{"compound": "MgLu2GeO6", "space_group": "R3", "system": "+2.4% biaxial strain in the (0001) plane", "method": "DFT (r2SCAN)", "unit cell dimension a [Å]": 5.457, "lattice constant c [Å]": 13.25, "density [g/cm^3]": 7.913, "average nearest-neighbour interatomic distance [Å]": 1.993, "smallest first-neighbour distance of oxygen [Å]": 1.898, "longest center-to-vertex distance in the O coordination polyhedron [Å]": 2.316}
{"compound": "TaPt", "space_group": "P4/nmm", "system": "-3% (100) biaxial strain", "method": "hybrid DFT (HSE06)", "computed electronic band gap [eV]": 0.00, "measured": "unstrained TaPt (phase not stated): band gap = 0 eV (a metal, no gap)"}
{"compound": "CuAl2", "space_group": "Cmcm", "system": "at the lattice parameters of RhAl2", "method": "DFT (LDA)", "density of states within about 0.2 eV of the Fermi energy [states/eV per atom]": 0.365}
{"compound": "Al7P3As2Sb2", "space_group": "R3m", "method": "PET-OMat-S (machine-learned potential)", "lowest ω_opt(Γ) (< 0 if imaginary) [cm-1]": 35.82, "κ_l,avg (300 K) [W/(m K)]": 19.09, "in-plane (⊥ c) lattice thermal conductivity at 300 K [W/(m K)]": 23.43, "κ_L,c(300 K) [W/(m K)]": 10.39, "Tr(κ_L)/3 at 300 K with zero isotopic mass variance [W/(m K)]": 19.19}
{"compound": "HfZr2NbN4", "space_group": "Pmm2", "method": "PET-OMat-S (machine-learned potential)", "volume [Å³/atom]": 11.7}
{"compound": "Ba2SrO3", "space_group": "Immm", "method": "PBEsol+D3(BJ)", "remark": "without LO-TO splitting", "highest optical phonon frequency at Γ [cm-1]": 344}
{"compound": "Mo", "space_group": "Im-3m", "system": "-1% uniaxial strain along [110]", "method": "DFT (PBEsol)", "volume [Å³/atom]": 15.3, "measured": "unstrained Mo (Im-3m): volume = 15.59 Å³/atom (diffraction)"}
{"compound": "Ba2Sb2O5", "space_group": "P21/c", "method": "GW (G₀W₀@r2SCAN)", "computed electronic band gap [eV]": 3.05}